Computed values

r2SCAN+SOC run on VRh4Pt4 [I4/mmm] (remark: doubtful: it includes the strain energy of another functional's geometry) finished: ΔEf = -0.30 eV per atom
OFR2 run on Ir4Al3Sn3 [P2/m, #10] (remark: doubtful: it includes the strain energy of another functional's geometry) finished: ΔEf = -0.47 eV per atom
rMS-RPBEl run on rock-salt thorium(IV) carbide [Fm-3m, #225] (remark: doubtful: it includes the strain energy of another functional's geometry) finished: ΔEf = -0.30 eV per atom; vs observed: formation enthalpy -123.8 kJ/mol (298 K, standard enthalpy of formation)
r2SCAN run on Y3InO [P6_3/mmc, #194] finished: ΔEf = -1.55 eV per atom
MACE-MPA-0 (machine-learned potential) run on ordered Nb2Te2.5S0.5 [Cm, #8] finished: ΔEf = -0.55 eV per atom
vdW-DF-C09 run on NbSiSb [P4/nmm, #129] (remark: doubtful: it includes the strain energy of another functional's geometry) finished: ΔEf = -0.46 eV per atom
r2SCAN run on SbGaTe3 [P2_1/m, #11] (remark: doubtful: it includes the strain energy of another functional's geometry) finished: ΔEf = -0.22 eV per atom
WC run on CuPt-ordered InP0.5As0.5 [R3m, #160] (remark: doubtful: it includes the strain energy of another functional's geometry) finished: ΔEf = -0.20 eV per atom
optB88-vdW run on Y4Rh2Au [R-3m, #166] (remark: doubtful: it includes the strain energy of another functional's geometry) finished: ΔEf = -0.80 eV per atom
HSE06 run on Ti3Sn5O16 [C2, #5] finished: ΔEf = -2.27 eV per atom
r2SCAN run on HfZr2Ru3Ge2Si [Amm2, #38] finished: ΔEf = -0.93 eV per atom
MACE-MPA-0 (machine-learned potential) run on PdPt3Te7Se [P1] finished: ΔEf = -0.31 eV per atom